When rock-salt SrS [Fm-3m] (+2.4% strain applied along the [111] axis) is calculated with GGA-PBEsol (remark: without LO-TO splitting), the top optical phonon is 183 cm-1. In the lab, unstrained SrS (NaCl type, Fm-3m) shows a zone-centre TO phonon of 194 cm⁻¹. We ran r²SCAN on L12 ScAl3 [Pm-3m] (-1.5% biaxial strain in the (110) plane) and found that its volume is 17 Å³/atom. When NbWCN [P3m1] is calculated with GGA-PBEsol, the energy of formation is -0.7 eV/atom. We ran GGA-PBEsol on VWCN [R3m] and found that its energy of formation is -0.4 eV/atom. When rock-salt MgSe [Fm-3m] (under 4.5 GPa pressure) is calculated with HSE, the theoretical band gap is 2.8 eV. Experimentally, MgSe (zincblende, F-43m) at ambient pressure has a band gap of 4.0 eV. We ran r2SCAN+rVV10+SOC on Hf2TiNbN4 (hafnium titanium niobium nitride) [I-4m2] (remark: doubtful: it includes the strain energy of another functional's geometry) and found that its energy of formation is -1.8 eV/atom. We ran GGA-PBEsol on CaCSe3 [R-3c] (remark: without LO-TO splitting) and found that its top optical phonon is 795 cm-1. We ran GGA-PBEsol on the Cr-Sn compound Cr3Sn [Pm-3n] and found that its energy of formation is 0.2 eV/atom. When AgAlO2 [P63/mmc] (at 2 GPa) is calculated with GGA-PBEsol, the lowest optical phonon at the zone centre (negative if imaginary) is 46.81 cm⁻¹, the mean lattice thermal conductivity at 300 K is 46.18 W/(m K), the lattice thermal conductivity across the c axis at 300 K is 50.08 W/(m K), the lattice thermal conductivity along the c axis at 300 K is 38.39 W/(m K) and the mean lattice thermal conductivity at 300 K with a single isotope of each element is 46.77 W/(m K). We ran spline MEAM (force field) on bcc Ta (-1% (001) biaxial strain) and found that its volume is 18 Å³/atom. Experiment gives unstrained Ta (Im-3m) a volume of 18.01 Å³/atom (diffraction). When rutile SnO2 [P4_2/mnm] (-0.75% (001) biaxial strain) is calculated with rigid-ion Morse (force field), the volume is 12 Å³/atom. In experiments on unstrained SnO2 (P42/mnm), the volume is 11.91 Å³/atom (diffraction). When ScLiGe (scandium lithium germanide) [P6_3mc] is calculated with SCAN (remark: doubtful: it includes the strain energy of another functional's geometry), the energy of formation is -0.7 eV/atom. We ran DFT-LDA on AgRh3 [Pm-3m] and found that its theoretical band gap is 0.0 eV. We ran WC on the Li-Ag compound LiAg [Pm-3m] (at the lattice parameters of MgAg) and found that its density of states within about 0.2 eV of the Fermi level is 0.294 states/eV per atom, its Drude plasma energy (mean over directions) is 6.902 eV and its resistivity times mean free path, ρλ (mean over directions) is 11.26 10⁻¹⁶ Ω m². We ran AM05 on SbGaNAs [Pmm2] and found that its density of states within about 0.2 eV of the Fermi level is 0.234 states/eV per atom, its mean Fermi velocity is 5.893 10⁵ m/s, its Drude plasma energy (mean over directions) is 3.598 eV and its resistivity times mean free path, ρλ (mean over directions) is 25.33 10⁻¹⁶ Ω m². We ran GGA-PBEsol on the Pt-Cu-Al compound PtCuAl [P3m1] and found that its bulk modulus is 170 GPa. We ran GGA-PBEsol on hcp Li [P63/mmc] and found that its density of states within about 0.2 eV of the Fermi level is 0.492 states/eV per atom, its mean Fermi velocity is 7.659 10⁵ m/s, its Drude plasma energy (mean over directions) is 6.519 eV, its Drude plasma energy (in the basal plane) is 6.517 eV, its Drude plasma energy (along c) is 6.523 eV and its resistivity times mean free path, ρλ (mean over directions) is 9.666 10⁻¹⁶ Ω m². As measured, Li (Im-3m) has a plasma energy of 6.4 eV (Drude fit to optical data) and a plasma energy of 6.4 eV (by fitting optical data). When monoclinic InTaO4 (at the lattice parameters of YTaO4) is calculated with AM05, the hole mass (harmonic mean over directions) is 3.008 m_e. When AlBN2 [R3m] (-0.5% strain applied along the [0001] axis) is calculated with GGA-PBEsol, the energy relative to the unstrained cell is 0.439 meV/atom and the uniaxial stress, positive in tension is -3.220 GPa. We ran r²SCAN on NbSiAs [P4/nmm] (at 6 GPa) and found that its density of states within about 0.2 eV of the Fermi level is 0.170 states/eV per atom, its Drude plasma energy (mean over directions) is 2.234 eV, its Drude plasma energy (in the basal plane) is 2.302 eV, its Drude plasma energy (along c) is 2.093 eV, its resistivity times mean free path, ρλ (mean over directions) is 47.24 10⁻¹⁶ Ω m² and its resistivity times mean free path, ρλ (in the basal plane) is 43.80 10⁻¹⁶ Ω m². When TaWMo [I4mm] is calculated with r²SCAN, the density of states within about 0.2 eV of the Fermi level is 0.357 states/eV per atom, the mean Fermi velocity is 8.240 10⁵ m/s, the Drude plasma energy (mean over directions) is 6.757 eV, the Drude plasma energy (in the basal plane) is 7.000 eV, the Drude plasma energy (along c) is 6.243 eV and the resistivity times mean free path, ρλ (mean over directions) is 9.885 10⁻¹⁶ Ω m². When HfNbC2 (hafnium niobium carbide) [I4_1/amd] is calculated with PET-OMAD-S (machine-learned potential), the shear modulus (Hill average) is 155.6 GPa, the Young's modulus (Hill average) is 387.3 GPa, the elastic constant C11 is 562.6 GPa, the elastic constant C12 is 97.77 GPa, the elastic constant C13 is 98.84 GPa and the elastic constant C33 is 557.6 GPa. We ran DFT-LDA on the Co-Ni-Al compound Co3NiAl4 [Im-3m] and found that its density of states within about 0.4 eV of the Fermi level is 0.562 states/eV per atom and its largest spin moment on one atom is 0.000 μB. We ran PW91 on ScInN2 (scandium indium nitride) [R-3m] (+1.2% (10-10) biaxial strain) and found that its theoretical smallest direct gap is 2.378 eV.